First-principles data

| compound | symmetry | case | method | remark | result | measured |
|---|---|---|---|---|---|---|
| GeSiO₄ | #113 | +1% strain applied along the [001] axis | GGA-PBEsol | - | a-axis lattice constant 4.291 Å; unit cell dimension c 5.637 Å; crystal density 5.271 g/cc; average nearest-neighbor distance ⟨d_NN⟩ 1.803 Å; smallest first-neighbour distance of oxygen 1.786 Å; d_max from O to its first coordination shell 1.889 Å | - |
| magnesium zinc aluminum nitride (Mg₃Zn₃Al₄N₈) | #5 | - | PBE0 | - | theoretical band gap 3.96 eV | - |
| Li₅VO₄F | #8 | - | PBE+U | - | magnetic moment per atom 0.00 Bohr magnetons per atom | - |
| Nb-Ru compound NbRu | #187 | lattice parameters set to MoRu values | r²SCAN | - | density of states within about 0.2 eV of the Fermi energy 1.031 states/eV per atom; mean carrier speed at the Fermi energy 4.727 10⁵ m/s | - |
| NaBiNH | R3m | - | vdW-DF | - | m_h* (harmonic average over directions) 0.562 m₀ | - |
| Zn₂VAsO₇ | #8 | - | PBE+U | - | volume per atom 12.5 Å3/atom | - |
| hafnium ruthenium vanadium sulfide (HfRuV₂S₈) | #10 | - | MACE-MPA-0 (machine-learned potential) | - | frequency of the lowest Γ-point optical mode (negative values denote imaginary frequencies) 56.95 cm^-1 | - |
| GeSn5N8 | I-4 | - | PET-OMat-S (machine-learned potential) | - | formation energy per atom 0.24 eV per atom | - |
| cubic perovskite SrNbO₃ | #221 | +1% strain applied along the [001] axis | PET-OMat-S (machine-learned potential) | - | energy difference ΔE with respect to the unstrained lattice 1.117 meV/atom; applied uniaxial stress (σ > 0 for tension) 2.618 GPa | - |
| B1 hafnium carbide | - | -3% strain along [001], no Poisson relaxation | GGA-PBEsol | without LO-TO splitting | highest phonon wavenumber at q = 0 (without LO–TO splitting) 547 cm^-1 | - |
| silver platinum fluoride (Ag₂PtF₆) | #164 | - | PET-MAD-S 1.6+D3(BJ) (machine-learned potential) | doubtful: the cell is unstable against strain in DFT | single-crystal elastic constant C44 9.31 GPa; ν (Hill average) 0.391; longitudinal acoustic velocity (polycrystalline average) 3.342 km/s; v_t (polycrystal) 1.416 km/s; Debye temperature derived from elastic moduli 204.8 K | - |
| calcium titanate | #99 | - | GGA-PBEsol | - | formation energy per atom -3.23 eV per atom | CaTiO3 (Pnma): formation enthalpy -3.442 eV/atom (298 K, Kubaschewski's thermochemical tables) |
| InGaPAs | #8 | +1.5% strain applied along the [010] axis | GGA-PBEsol | - | d_max from P to its first coordination shell 2.556 Å; mean transverse normal strain -0.382 % | - |
| W₂Se₃S | #8 | ε_biax = +3% in the (100) plane | HSE06@PBE | - | theoretical band gap 1.11 eV | - |
| GeC | P63/mmc | at 2 GPa | r2SCAN+D3(BJ) | doubtful | frequency of the lowest Γ-point optical mode (negative values denote imaginary frequencies) 48.64 cm^-1 | - |
| lead calcium zirconium oxide (PbCaZr₂O₆) | #123 | - | SevenNet-0 (machine-learned potential) | - | frequency of the lowest Γ-point optical mode (negative values denote imaginary frequencies) -157.2 cm^-1 | - |